Calculated properties

Formula & Space group & Method & Remark & Result & experiment \\
\hline
Ca5PdO6 & C2/m & r2SCAN meta-GGA & - & C11 223 GPa; C12 71.3 GPa; C13 78.2 GPa; C22 222 GPa; C23 78.3 GPa; C33 215 GPa & - \\
C$_{12}$H$_9$Br$_2$O$_4$P & Pc & r2SCAN+rVV10 & - & average Bader charge of C 0.06 e; average Bader charge of H 0.15 e; average Bader charge of P 3.88 e; average Bader charge of O -1.46 e; average Bader charge of Br -0.06 e & - \\
Co1 Ga2 V1 & P4/mmm & r2SCAN meta-GGA & - & formation enthalpy -0.19 eV/atom & - \\
I6 Li1 Na2 Np1 & R3 & r2SCAN+rVV10 & - & Np-projected spin moment magnitude from a calculation with spin-orbit coupling 3.72 μB; total spin mag. moment incl. SO coupling 3.89 μB per formula unit & - \\
C$_6$H$_{16}$N$_6$NiS$_2$ & P-1 & HSE06 hybrid DFT & - & calculated band-gap energy 3.44 eV & - \\
Au1 Mg3 Y4 & P4/mmm & r2SCAN meta-GGA & - & K$_0$ 52 GPa & - \\
Ca1 Ge1 Na2 & Pmmn & r2SCAN shifted to the HSE06 gap & - & index of refraction along a at a wavelength of 589 nm 3.77; RI at 589 nm (along b) 3.43; n$_c$(589 nm) 2.59 & - \\
orthorhombic HCl & - & r2SCAN+rVV10 & - & principal component of the electric field gradient at the hydrogen site 2.15 ×10²¹ V/m²; asymmetry parameter η of the H EFG tensor 0.03; H NQCC (absolute value) 0.148 MHz; highest NQR transition frequency for H 0.112 MHz; principal component of the electric field gradient at the chlorine site 27.9 ×10²¹ V/m²; asymmetry parameter η of the Cl EFG tensor 0.19 & - \\
Ac1 Bi2 Cs3 Se6 & C2/m & r2SCAN shifted to the HSE06 gap + SOC & - & refractive index at 589 nm normal to the ab plane 3.07; RI at 589 nm (along b) 3.54; index of refraction along a at a wavelength of 589 nm 3.56 & - \\
O1 Rb1 S2 U1 & P2$_1$/m & r2SCAN+rVV10 & - & O 2p PDOS per atom integrated over occupied states 4.4; occupied O 2p band center relative to the valence band maximum -3.68 eV; S 3p PDOS per atom integrated over occupied states 4.5; occupied S 3p band center relative to the valence band maximum -2.14 eV & - \\
Fe1 Pt9 Zn2 & P4/mmm & r2SCAN meta-GGA & metallic, and in good metals electrons carry most of the heat & B/G ratio 2.93; longitudinal acoustic velocity 4.37 km/s; transverse sound velocity 2.12 km/s; average elastic wave velocity v$_m$ 2.38 km/s; characteristic Debye temperature Θ 289 K; lower limit of lattice thermal conductivity 0.80 W m⁻¹ K⁻¹ & - \\
Sc1 Sn3 & Cmcm & r2SCAN meta-GGA & - & plasma frequency 4.55 eV; √⟨v_F²⟩ 6.99 ×10⁵ m/s; ρ·λ 18.4 ×10⁻¹⁶ Ω m²; smallest principal plasma frequency 3.40 eV; maximum plasma energy ħω_p 5.04 eV; product of resistivity and electron mean free path along the most favourable axis 15.6 ×10⁻¹⁶ Ω m² & - \\
ferroelectric perovskite CdTiO$_3$ & Pna2$_1$ & HSE06 hybrid DFT & - & calculated band-gap energy 3.98 eV & CdTiO3 (Pnma): band gap 2.8 eV (powder, diffuse reflectance) \\
Ba2LaFeO5 & P21/c & r2SCAN+U & - & ΔE to next VB (same spin) 0.00 eV & - \\
Br4 In2 Rb1 Tl1 & P2/m & r2SCAN + SOC & - & valence-band spin-splitting energy 0.00 meV; coefficient α of the SOC-induced valence-band spin splitting 0.00 eV Å; spin-splitting energy ΔE (CB) 0.00 meV; k-linear conduction-band spin-splitting coefficient 0.00 eV Å & - \\
Ag1 La1 O8 W2 & P-1 & r2SCAN shifted to the HSE06 gap & - & direct absorption onset at α = 1 μm⁻¹ 3.48 eV; calculated absorption threshold measured from the band-gap energy 0.35 eV; direct absorption onset at α = 10 μm⁻¹ 4.02 eV; optical absorption coefficient for vertical transitions at a wavelength of 589 nm 0.00 per μm; ideal solar conversion efficiency of a 0.5 micron thick PV cell without phonon-assisted absorption 1.1 % & - \\